Crystal	Space group	System	Functional	Remark	Result
W3Al	P4/mmm, no. 123	(110) surface plane	r2SCAN	-	work function 5.0 eV
V2Mo3O12	P1, no. 1	-	r2SCAN+U	-	magnetic moment per atom 0.0 Bohr magnetons per atom
ScMoGe	Pnma	(001) surface	r2SCAN	-	work function 3.8 eV
SrCaSn	Pnma, no. 62	-	r2SCAN	-	shear modulus 22 GPa; tensile modulus 53 GPa
V2W	P-3m1	(11-20) surface	r2SCAN	-	γ_surf 2.9 J m⁻²
BaSc2Te4	P2/m, no. 10	-	HSE06	-	calculated smallest direct band-gap energy E_g,dir 0.94 eV
CuAu-ordered InAlAs2	P-4m2, no. 115	(112) surface plane	RPBE	-	energy of hydrogen adsorption with the revised Perdew–Burke–Ernzerhof (RPBE) functional 0.67 eV
TiMnP	Pnma	-	r2SCAN	-	shear modulus 123 GPa; tensile modulus 295 GPa
VCrCo2	Fm-3m, no. 225	-	r2SCAN	-	ρ_calc 7.76 g/cc; energy above the lowest-energy combination of other phases 53 meV/atom; cohesive energy E_c 4.43 eV per atom; density of states at the Fermi energy 0.81 per eV per atom
TlSe-type TlInS2	I4/mcm	-	r2SCAN	-	formation energy per atom -0.7 eV per atom
CsNdSe2	P63/mmc, no. 194	-	r2SCAN+rVV10	4f moments left out	magnetic moment per atom 0.0 Bohr magnetons per atom
selenious anhydride	P41212, no. 92	-	r2SCAN+rVV10	-	magnetic moment per atom 0.0 Bohr magnetons per atom
Li2BeSi2Te2Se4	Fdd2, no. 43	-	r2SCANh	-	formation energy per atom -0.8 eV per atom
NbNi8InGa6	Pm-3m, no. 221	(110) surface plane	RPBE	-	energy of carbon adsorption with the revised Perdew–Burke–Ernzerhof (RPBE) functional 2.02 eV
SrCdB8O14	Pm	-	r2SCAN	-	formation energy per atom -2.6 eV per atom
Zn3CoSe4	Pmc21, no. 26	-	r2SCAN	-	magnetic moment per atom 0.0 Bohr magnetons per atom
SrHgCd2GeS6	Cc	-	HSE06	-	calculated smallest direct band-gap energy E_g,dir 2.83 eV; ρ_calc 4.51 g/cc
CeBiMg2Mo6O24	P21, no. 4	-	r2SCAN	-	volume per atom 18 Å^3/atom
InTaO3	Fd-3m, no. 227	-	r2SCAN	-	B_0 140 GPa
Rb2GdScO4	Pbcm, no. 57	-	an estimate of Ce³⁺'s light (PBEsol ΔSCF and a learned potential's force constants, scaled to measurement)	-	estimated Ce³⁺ 5d→4f emission energy 1.99 eV
CaSmHf3N5	P63mc	-	r2SCAN	-	shear modulus 134 GPa; tensile modulus 329 GPa
BaSrWO5	Pnma, no. 62	-	HSE06	-	calculated energy band gap 4.2 eV
tristrontium tungstate	R-3, no. 148	-	r2SCANh	-	calculated energy band gap 4.5 eV
ScW4N6	P-31m, no. 162	-	r2SCAN	-	ρ_calc 12.25 g/cc; energy above the lowest-energy combination of other phases 13 meV/atom; cohesive energy E_c 6.69 eV per atom; density of states at the Fermi energy 0.01 per eV per atom
bismuth diselenide	C2/m, no. 12	-	optB86b-vdW	-	formation energy per atom -0.3 eV per atom
KSbTe	P21/m	-	HSE06	-	calculated smallest direct band-gap energy E_g,dir 0.27 eV; bandgap calculated with spin–orbit coupling (SOC) 0.13 eV
BaIn2O4	P21/c, no. 14	-	HSE06	-	magnetic moment per atom 0.0 Bohr magnetons per atom
Cu3NbO4	I-42m, no. 121	-	r2SCAN	-	volume per atom 12 Å^3/atom
K2CaSnCl6	P21/c, no. 14	-	r2SCAN+rVV10	-	B_0 25 GPa
Ge2SiO6	P21/c	-	r2SCAN	-	calculated smallest direct band-gap energy E_g,dir 3.40 eV
CsSiCl2F3	R3, no. 146	(0001) surface plane	r2SCAN+rVV10	-	γ_surf 0.1 J m⁻²
Tl3In5S8	Cc	-	DD-RSH-CAM with spin-orbit coupling	-	calculated minimum direct energy gap less the fundamental gap with the dielectric-dependent range-separated hybrid DD-RSH-CAM 0.00 eV